| Compound | Space group | System | Functional | Remark | Result | experiment |
|---|---|---|---|---|---|---|
| L10 CoPt | P4/mmm | spins parallel | DFT-LDA | - | density of states within about 0.4 eV of the Fermi energy 1.302 states/eV per atom; spin polarization ratio near the Fermi energy -38.24 %; highest spin magnetic moment among all atomic sites 1.693 μ_B | CoPt (P4/mmm): ordered moment 1.7 μB (for Co, on a powder) |
| Th2FeSnN2As2 | P-4m2 | - | rSCAN | - | ΔH$_f$ -1.06 eV atom⁻¹ | - |
| indium scandium gallium phosphide (In$_2$Sc$_3$Ga$_2$P$_7$) | #107 | - | MACE-MPA-0 (machine-learned potential) | without LO-TO splitting | maximum zone-center phonon frequency (no LO-TO splitting) 282 cm^-1 | - |
| Pd-Al compound Pd$_7$Al$_3$ | #12 | -2.4% (010) biaxial strain, out-of-plane dimension fixed | SevenNet-l3i5 (machine-learned potential) | - | E$_{strained}$ − E$_{unstrained}$ 18.63 meV atom⁻¹; mean biaxial stress (tension positive) -8.953 GPa | - |
| cesium aluminum selenide (CsAlSe$_2$) | #71 | at 8 GPa | revTPSS | - | optical transition energy (median) 6.457 eV | - |
| Ir12Co2Ru | I4/m | - | DFT (PBEsol) | - | net magnetic moment μ 0.17 μ_B/atom | - |
| indium palladium telluride (InPd$_6$Te) | #123 | - | r2SCAN+SOC | - | volume 16.3 Å³/atom | - |
| defect chalcopyrite CdAl$_2$Se$_4$ | - | - | HSE06@PBE | - | theoretical bandgap 2.97 eV | band gap 3.08 eV (13 K, optical energy gap) |